| formula | space group | case | expt. | functional | remark | result |
|---|---|---|---|---|---|---|
| Zn3V2O8 | Cmce, orthorhombic | carbon-on-zinc substitution (C_Zn) (site 2 of 2), 1/6 substitution | undoped Zn3V2O8 (Cmce): band gap 2.96 eV (powder, UV-vis absorption edge with integrating sphere) | HSE06 | doubtful | calculated largest eigenvalue gap in the neighborhood of the Fermi level 2.514 eV |
| HfTeSe4 | - | yttrium-on-hafnium substitution (Y_Hf) in a sheet, 16.7% Y doping | - | HSE06 | - | calculated largest eigenvalue gap in the neighborhood of the Fermi level 1.491 eV; calculated energy of the lowest unoccupied state relative to the highest occupied state 0.000 eV |
| PtGeTe | P213, cubic | - | - | HSE06 | - | calculated largest eigenvalue gap in the neighborhood of the Fermi level 0.501 eV; calculated energy of the lowest unoccupied state relative to the highest occupied state 0.501 eV |
| Rb2AgCl7 | C2/m, monoclinic | - | - | HSE06 | - | calculated largest eigenvalue gap in the neighborhood of the Fermi level 1.856 eV; calculated energy of the lowest unoccupied state relative to the highest occupied state 1.641 eV |
| PbCd2Te3 | P1 | neutral Pb vacancy (site 2 of 2), 36-atom cell | - | PBEsol | - | calculated largest eigenvalue gap in the neighborhood of the Fermi level 0.557 eV; calculated energy of the lowest unoccupied state relative to the highest occupied state 0.000 eV |
| RbAg3Se2 | P-3m1, trigonal | neutral selenium self-interstitial (Se_i), 36-atom simulation cell | - | HSE06 | - | calculated largest eigenvalue gap in the neighborhood of the Fermi level 1.482 eV; calculated energy of the lowest unoccupied state relative to the highest occupied state 0.513 eV; total spin magnetic moment of the cell 2 μ_B; max. atomic spin moment m_s 0.746 μ_B |
| LiBa2ReN4 | P21/m, monoclinic | tungsten-on-rhenium substitution (W_Re), 12.5% W doping | - | HSE06 | - | calculated largest eigenvalue gap in the neighborhood of the Fermi level 1.560 eV; calculated energy of the lowest unoccupied state relative to the highest occupied state 1.306 eV; total spin magnetic moment of the cell 1 μ_B; max. atomic spin moment m_s 0.551 μ_B |
| ordered Mg0.25Cd0.75S0.75Se0.25 | Pm, monoclinic | - | - | DD-RSH-CAM | - | calculated largest eigenvalue gap in the neighborhood of the Fermi level 2.802 eV; calculated energy of the lowest unoccupied state relative to the highest occupied state 2.802 eV |
| AgAlO2 | Pna21, orthorhombic | yttrium-on-silver substitution (Y_Ag), 1/8 substitution | undoped AgAlO2 (Pna21): band gap 2.95 eV (powder) | HSE06 | - | calculated largest eigenvalue gap in the neighborhood of the Fermi level 1.537 eV; calculated energy of the lowest unoccupied state relative to the highest occupied state 1.170 eV |
| Zn6STe5 | Pm, monoclinic | copper-on-zinc substitution (Cu_Zn) (site 5 of 6), 1/12 substitution | - | mTASK | - | calculated largest eigenvalue gap in the neighborhood of the Fermi level 1.896 eV; calculated energy of the lowest unoccupied state relative to the highest occupied state 0.000 eV |
| Cd5B3O9Cl | Cm, monoclinic | neutral oxygen monovacancy (V_O) (site 2 of 5), 36-atom simulation cell | - | HSE06 | - | calculated largest eigenvalue gap in the neighborhood of the Fermi level 2.802 eV; calculated energy of the lowest unoccupied state relative to the highest occupied state 2.802 eV |
| La5YO9 | P31m, trigonal | calcium-on-lanthanum substitution (Ca_La) (7-fold site), 1/10 substitution | - | r2SCANh | - | calculated largest eigenvalue gap in the neighborhood of the Fermi level 4.799 eV; total spin magnetic moment of the cell 1 μ_B; max. atomic spin moment m_s 0.137 μ_B |
| α-PbO2-type GeO2 | Pbcn, orthorhombic | selenium-on-oxygen substitution (Se_O), 1/16 substitution | undoped GeO2 (rutile, P42/mnm): band gap 4.68 eV (10 K, optical absorption) | r2SCAN | - | calculated largest eigenvalue gap in the neighborhood of the Fermi level 1.015 eV; calculated energy of the lowest unoccupied state relative to the highest occupied state 1.015 eV |
| Cd2HgZnTe4 | Amm2 | B substituting for Zn, 1 in 4 | - | HSE06 | - | calculated largest eigenvalue gap in the neighborhood of the Fermi level 0.857 eV; calculated energy of the lowest unoccupied state relative to the highest occupied state 0.000 eV |
| Na2NiVF7 | Imma, orthorhombic | neutral vanadium-on-nickel antisite defect, 44-atom simulation cell | - | HSE06 | not the ground state | calculated largest eigenvalue gap in the neighborhood of the Fermi level 2.103 eV; calculated energy of the lowest unoccupied state relative to the highest occupied state 1.374 eV; max. atomic spin moment m_s 2.372 μ_B |
| ordered Ga0.4Al0.6P0.5Sb0.5 | Cm, monoclinic | arsenic-on-phosphorus substitution (As_P) (site 4 of 5), 10% As doping | - | HSE12s | doubtful: the cell isn't fully relaxed | calculated largest eigenvalue gap in the neighborhood of the Fermi level 0.649 eV; calculated energy of the lowest unoccupied state relative to the highest occupied state 0.649 eV |
| SrAl4O7 | C2/c, monoclinic | - | SrAl4O7 (C2/c): optical gap 5.11 eV (powder, doped with 15% Dy3+, combustion synthesis, UV absorption) | HSE06 | - | calculated largest eigenvalue gap in the neighborhood of the Fermi level 5.546 eV; calculated energy of the lowest unoccupied state relative to the highest occupied state 5.546 eV |
| ordered Hf0.75Ti0.25O2 | P-43m, cubic | neutral titanium self-interstitial (Ti_i), 24-atom simulation cell | - | LAK | - | calculated largest eigenvalue gap in the neighborhood of the Fermi level 2.890 eV; calculated energy of the lowest unoccupied state relative to the highest occupied state 0.895 eV |
| ordered MgS0.25Te0.75 | Pmn21, orthorhombic | - | - | HSE06 | - | calculated largest eigenvalue gap in the neighborhood of the Fermi level 3.271 eV; calculated energy of the lowest unoccupied state relative to the highest occupied state 3.271 eV |
| ordered In0.6Ga0.4N | Imm2, orthorhombic | neutral gallium monovacancy (V_Ga), 30-atom simulation cell | - | HSE06 | - | calculated largest eigenvalue gap in the neighborhood of the Fermi level 1.180 eV; calculated energy of the lowest unoccupied state relative to the highest occupied state 1.180 eV; total spin magnetic moment of the cell 3 μ_B; max. atomic spin moment m_s 0.751 μ_B |
| CuAlTe2 | I-42d, tetragonal | - | band gap 2.06 eV | HSE06 | - | calculated largest eigenvalue gap in the neighborhood of the Fermi level 2.246 eV; calculated energy of the lowest unoccupied state relative to the highest occupied state 2.246 eV |
| BeCd4Te5 | Cm, monoclinic | antimony-on-tellurium substitution (Sb_Te) (next to 1 Be), 1/15 substitution | - | HSE06 | - | calculated largest eigenvalue gap in the neighborhood of the Fermi level 1.498 eV; calculated energy of the lowest unoccupied state relative to the highest occupied state 0.000 eV |
| Bi4Sb2Se3Te6 | P3m1 | - | - | HSE06+D3(BJ) | - | calculated largest eigenvalue gap in the neighborhood of the Fermi level 0.641 eV; calculated energy of the lowest unoccupied state relative to the highest occupied state 0.641 eV |
| B-type Gd2O3 | - | - | optical gap 5.1 eV (roughly, at an unstated temperature, by electron energy-loss spectroscopy, on a thinned polycrystal) | DD-PBE0 | - | calculated largest eigenvalue gap in the neighborhood of the Fermi level 5.432 eV; calculated energy of the lowest unoccupied state relative to the highest occupied state 5.432 eV; max. atomic spin moment m_s 6.918 μ_B |